Cs4KCuO2Te (P4/mmm), on the lattice of Cs4KCuO2Se
functional: r²SCANh
calculated smallest direct gap: 1.828 eV

Cr2Pt3 (I4/mmm)
functional: r2SCAN
remark: doubtful: it relaxed to a cell whose proportions differ from the given one's by over 8%
density of states within about 0.2 eV of the Fermi level: 0.941 states/eV per atom
spin polarisation near the Fermi level: 66.67 %
shear modulus (Hill average): 81.98 GPa
Young's modulus (Hill average): 216.5 GPa
elastic constant C11: 294.2 GPa
elastic constant C12: 141.2 GPa

intermetallic Sr₂CaIn₃Bi₆ (C2/m), +1.5% shear deformation between [001] and [010]
functional: HSE06
calculated band gap: 0.0 eV

Si (C2/m), +2% uniaxial strain along [100]
functional: PET-OMat-S (machine-learned potential)
volume: 21 Å³ per atom
measured: unstrained Si (Fd-3m): volume = 20.02 Å³/atom (diffraction)

SnGa₂Si₃O₁₁ (P1)
functional: MS1
remark: doubtful: it includes the strain energy of another functional's geometry
formation energy: -2.3 eV per atom

potassium cesium magnesium arsenide (KCsMg₂As₂) (P4mm)
functional: PET-OMAD-S (machine-learned potential)
lowest optical phonon at the zone centre (negative if imaginary): 67.38 cm⁻¹
mean lattice thermal conductivity at 300 K: 1.899 W/(m K)
lattice thermal conductivity across the c axis at 300 K: 2.566 W/(m K)
lattice thermal conductivity along the c axis at 300 K: 0.563 W/(m K)
mean lattice thermal conductivity at 300 K with a single isotope of each element: 1.921 W/(m K)

intermetallic RuAl₅ (P2/m)
functional: HSE06
remark: doubtful: it includes the strain energy of another functional's geometry
formation energy: -0.3 eV per atom

Mg2NF (I41/amd)
functional: LDA
calculated smallest direct gap: 2.264 eV

intermetallic Ta₃W₂Ni (P4/mmm)
functional: SOGGA
volume: 16 Å³ per atom

Ga₇PAs₅Sb (R3m)
functional: r2SCAN
volume: 23 Å³ per atom

rubidium magnesium cadmium fluoride (Rb₂MgCdF₆) (Fm3̄m), (001) biaxial strain, ε = +2.25%
functional: PBEsol
static dielectric constant: 9

Cu₃RbSSe (P3m1)
functional: r²SCAN+SOC
hole mass (harmonic mean over directions): 0.626 m_e

zinc-blende cadmium telluride (F4̄3m), (110) biaxial strain, ε = -2%
functional: r2SCAN
volume: 35 Å³ per atom
measured: unstrained CdTe (F-43m): volume = 34.01 Å³/atom (diffraction)

BaS3 (C2/m), on the lattice of BaSe3
functional: r2SCAN
calculated band gap: 0.0 eV
measured: BaS3 (P-421m): band gap = 2.51 eV (nanostructure, diffuse reflectance)

iridium indium sulfide (IrInS) (Pmn2₁)
functional: DD-r²SCANH
calculated smallest direct gap: 1.140 eV

elpasolite CuKCs₂F₆, (111) biaxial strain, ε = -0.8%
functional: WC
calculated band gap: 1.0 eV

intermetallic BaAg₃Ga (I4mm)
functional: AM05
formation energy: -0.2 eV per atom

strontium calcium sulfide (SrCa₂S₃) (P3̄m1)
functional: LDA
bulk modulus: 64 GPa

Sc2AgIn (Fm-3m)
functional: HSE06
calculated band gap: 0.0 eV

thallium scandium fluoride (TlScF₆) (R3̄), at 10 gigapascals
functional: HSE06
change in volume: -27.95 %

mercury lead zinc telluride (HgPb₂ZnTe₄) (C2/m), in the HgSn₂ZnTe₄ lattice
functional: PBEsol
density of states within about 0.2 eV of the Fermi level: 0.317 states/eV per atom

Ge2C (I-4m2)
functional: GFN1-xTB (tight binding)
volume: 16 Å³ per atom

Sn4Ge7C (P3m1)
functional: r2SCAN
bulk modulus: 59 GPa

beryllium magnesium selenide (BeMg₄Se₅) (I4̄)
functional: r2SCAN
hole mass (harmonic mean over directions): 0.528 m_e